DFT results

Compound, Symmetry, System, Theory, Remark, Result, observed
VGeAs, I4mm, -, DFT-PBEsol, -, lowest Γ-point phonon frequency excluding acoustic modes (imaginary reported as negative) 169.4 cm⁻¹, -
B3N2P, I-4m2, -1.6% uniaxial strain along [110], DFT-r2SCAN, -, atomic volume 8 Å³/atom, -
PbGe4O9 (lead tetragermanate), C2, -, DFT-HSE06, -, theoretical band gap 5.3 eV, -
ordered Hf0.75Ti0.25Se2, C2/m, -, PET-OMAD-S (machine-learned potential), -, lowest Γ-point phonon frequency excluding acoustic modes (imaginary reported as negative) 41.79 cm⁻¹, -
L12 Pt3V, -, -, MEAM (force field), -, lowest Γ-point phonon frequency excluding acoustic modes (imaginary reported as negative) 124.7 cm⁻¹, -
wurtzite zinc telluride, P6_3mc, +2.4% biaxial strain in the (10-10) plane, Stillinger-Weber (force field), -, atomic volume 29 Å³/atom, unstrained ZnTe (P63mc): volume = 27.59 Å³/atom (diffraction)
ScMnCo4, F-43m, -, GAM, -, atomic volume 14 Å³/atom, -
PbRhTiLi, F-43m, -, GW (G0W0@PBEsol), -, theoretical smallest direct gap 1.712 eV, -
alpha-germanium telluride, -, at 1 GPa, DFT-HSE06, -, theoretical band gap 0.7 eV, "GeTe (R3m) at ambient pressure: optical gap = 0.8 eV (crystalline, approximate absorption edge, probably Burstein-shifted above the true gap)"
CaLa2PtN, P4/mmm, -, HISS, -, average DOS within approximately ±0.2 eV of the Fermi level 0.691 states/eV per atom, -
Cd3BeTe4, Amm2, -, DFT-r2SCAN, -, ΔHf -0.5 eV atom⁻¹, -
NiCuO2, Pmmm, -, PBEsol+SOC, -, average DOS within approximately ±0.4 eV of the Fermi level 0.460 states/eV per atom; maximum site-projected spin moment 1.281 μB; magnitude of the largest atomic orbital magnetic moment 0.123 μB, -
AlAg4, Immm, at 10 GPa, DFT-PBEsol, -, average DOS within approximately ±0.2 eV of the Fermi level 0.235 states/eV per atom, -
Zn4Hg2TeSSe4, C2, +3.6% shear strain between [100] and [010], DFT-HSE06, -, theoretical smallest direct gap 1.235 eV; energy relative to the unstrained structure 3.375 meV atom⁻¹; shear stress 1.180 GPa, -
Cu3Mo, Pm-3m, -, MN15-L, not the ground state, theoretical band gap 0.0 eV, -
Li2KF3, Immm, -1.6% biaxial strain in the (010) plane, GW (G0W0@HSE06), -, theoretical band gap 12.0 eV, -